Simulation summary

Pt₈In [I4/mmm] by DFT-PBEsol => formation energy -0.16 eV/atom
β-LiPb, Ni substituting for Li (Ni_Li), 12.5% Ni-doped by DFT-HSE06 (remark: doubtful) => density of states within about 0.4 eV of the Fermi level 0.364 states/eV per atom
BaSr₃S₄ [Cmmm], neutral missing S atom (v_S) (next to 2 Ba and 4 Sr), pure-element reservoirs, 48-atom supercell by DFT-PBEsol => formation energy 4.65 eV
4H(a)-tantalum(IV) selenide, vanadium substituting for Ta (site 1 of 3), sublattice concentration 1/12 by rVV10 => density of states within about 0.4 eV of the Fermi level 0.626 states/eV per atom, spin polarisation near the Fermi level -2.31 %, net spin moment of the cell 3.633 μB, largest spin moment on one atom 1.455 μB
SnGeS₂Se₂ [P2₁/m], free-standing 2D crystal, 4 layers thick by rev-vdW-DF2 => electron affinity 5.54 eV
GeS₂O₈ [C2/m] by DFT (LDA) => calculated widest gap near the Fermi level 3.698 eV, calculated gap between filled and empty levels 3.698 eV
NbCo₂Ga [Fm-3m], (1 1 0) slab, 4.2 Å thin film by BEEF-vdW => magnetic moment 0.00 μB/atom
TiCl₂ (titanium(II) chloride) [Fmm2] by HSE06+D3(BJ) => calculated widest gap near the Fermi level 1.289 eV, calculated gap between filled and empty levels 1.289 eV
Au₂BrI [P4₂cm], free-standing 2D crystal, layer number N = 1 by HSE06+D3(BJ) => calculated band gap 2.76 eV
Zr₂RhPt₃Si₄ [P-4m2], neutral missing Si atom (v_Si) (site 3 of 3), calculated in a cell of 40 atoms by PBEsol+DMFT => largest lasting moment of a d shell in the paramagnet 0.025 μB, largest instantaneous moment of a d shell 1.192 μB
Co₃Si [I4/mcm], Ga substituting for Si (Ga_Si), sublattice concentration 1/8 by HISS (remark: doubtful: the cells may be in different spin or electronic states, so their differences needn't come from the stated change) => density of states within about 0.4 eV of the Fermi level 0.154 states/eV per atom, spin polarisation near the Fermi level 34.86 %, net spin moment of the cell 38.39 μB, largest spin moment on one atom 1.781 μB
Y₂RhAl₄Ge₂ [I4/mmm], (1 0 0) slab, 4.2 Å thin film by DFT-r2SCAN => mean distance to the nearest neighbour 2.634 Å, distance between the film's outermost nuclei 2.793 Å, shortest distance between two atoms 2.506 Å
Ba3Ag8Ga3 [P-1], La substituting for Ba (17-fold site), 1 in 6 by DFT-PBEsol => density of states within about 0.4 eV of the Fermi level 0.494 states/eV per atom
SrLaCu2As2 [P-3m1] by PET-MAD-S 1.6 (machine-learned potential) (remark: without LO-TO splitting) => highest zone-center phonon 197 cm-1
Rb₅RaK₄Cu₂Sb₄ [Cm], widely separated impurity pair by DFT-r2SCAN (remark: doubtful: it includes the strain energy of another functional's geometry) => interaction energy of the pair (negative for attraction) 0.360 eV
ScNi₂P₂ [I4/mmm], (1 0 0) slab, 7.4 Å thin film by DFT-HSE06 => work function 4.24 eV
Ti3Ni4 [R-3], Rh substituting for Ni (14-fold site), 1 in 16 by DFT-HSE06 (remark: doubtful: it includes the strain energy of another functional's geometry) => substitution energy -1.36 eV
ScCr2Ga4 [I4/mmm], (101) surface, 7.8 Å film by SOGGA (remark: doubtful: it includes the strain energy of another functional's geometry) => surface energy 1.77 J/m2
LaSc₃Al₈ [Cm], Hf substituting for Sc (Hf_Sc) (next to 12 Al, 3 La and 1 Sc), sublattice concentration 1/9 by DFT-r2SCAN => substitution energy 0.45 eV
BaScAu [P4/nmm], (100) surface, 9.6 Å film by BEEF-vdW => work function 2.75 eV
GdPdSb, (10-10) thin film, about 8 Å thick, with platinum in place of the outermost palladium by HSE03 => calculated band gap 0.00 eV
MgS (magnesium monosulfide) [P4₂/mnm] by DFT (LDA) => volume 23.2 Å³/atom [measured: MgS (Fm-3m): volume 17.61 Å³/atom (diffraction)]
Pu₂Pd₂In [P4/mbm], (1 0 1) slab, 5.2 Å thin film by DFT (LDA) (remark: not the ground state) => work function 3.78 eV
Fe₅Ga₃ [Cmmm], neutral antisite Fe on the Ga sublattice (Fe_Ga) (next to 10 Fe and 2 Ga), calculated in a cell of 32 atoms by DFT-r2SCAN => mean outward shift of the defect site's first shell of neighbours -0.019 Å, largest shift of a host atom 0.049 Å
CuO (copper monoxide) [P4₂/mmc], Br substituting for O (Br_O), sublattice concentration 1/16 by DFT-PBEsol (remark: doubtful: a missing or small moment may come from starting with too little spin, or none) => substitution energy 2.53 eV
TiRhPtZn [I-4m2], (1 0 0) slab, 6.0 Å thin film by r²SCAN+SOC => calculated band gap 0.00 eV
cubic SrRuO3 [Pm-3m] by PET-OMat-S (machine-learned potential) => bulk modulus 150 GPa [measured: SrRuO3 (Pnma): bulk modulus 171.5 GPa (polycrystal, speeds of sound)]
BaHCl₂ [P2/m] by DFT-PBEsol => elastic Debye temperature 216.2 K
BaMnCoP2 [I-4m2] by DFT-PBEsol => volume 17.3 Å³/atom
Ta₃V₂CN₄ [P-6m2] by r²SCAN+D3(BJ) => density of states within about 0.4 eV of the Fermi level 0.386 states/eV per atom
Rb3KNa2Bi2 [P3m1], Te substituting for Bi (site 1 of 2), 1 in 8 by DFT-HSE06 => net spin moment of the cell 1 μB, largest spin moment on one atom 0.008 μB
Mg₃YSc₃ [P6₃/m], (0001) slab, 7.8 Å thin film by PET-OMAD-S (machine-learned potential) => surface energy 1.00 J/m2